DFT results

Compound, Space group, Theory, Remark, ΔEf [eV atom⁻¹], experiment
Li2InBS4, I-4, r2SCAN meta-GGA, -, -1.02, -
BaCuGa, P-6m2, HSE06 hybrid DFT, -, -0.20, -
Tl₃SeCl, "C2/m, #12", r2SCAN meta-GGA, doubtful: it includes the strain energy of another functional's geometry, -0.69, -
Sr₂Y₂AgAuSe₂Te₄, "Amm2, #38", r2SCAN+D3(BJ)-ATM, -, -1.53, -
Ag₂SiTe₃, "C2/c, #15", DFT-LDA, doubtful: it includes the strain energy of another functional's geometry, 0.17, -
Mg₆NPBi₂, "Fm3̄m, #225", AM05, doubtful: it includes the strain energy of another functional's geometry, -0.50, -
K₃Au₃P₂, "R3̄m, #166", r2SCAN+D4, -, -0.54, -
Au₃TaTe₄, "P4̄3m, #215", r2SCAN meta-GGA, -, -0.25, -
BaAuCdGe₂, "I4̄m2, #119", HSE06 hybrid DFT, doubtful: it includes the strain energy of another functional's geometry, -0.45, -
HfWNb₂C₄, "Pmmm, #47", r2SCAN+SOC, -, -0.59, -
Zn4S3Te, Cm, DFT (PBEsol), -, -0.66, -
W₂RhAl, "I4/mmm, #139", MACE-MPA-0 (machine-learned potential), -, -0.16, -
HfGeO₄, "I4̄m2, #119", DFT (PBEsol), -, -2.54, -
Ca₂Nb₂O₇, "C2/m, #12", r2SCAN meta-GGA, -, -3.17, Ca2Nb2O7 (P21): formation enthalpy = -3346 kJ/mol (298.15 K)
In₄GaN₅, "C2/m, #12", r2SCAN meta-GGA, -, 0.07, -
AlPSiSe, "P3m1, #156", r2SCAN+D3(BJ), -, -0.47, -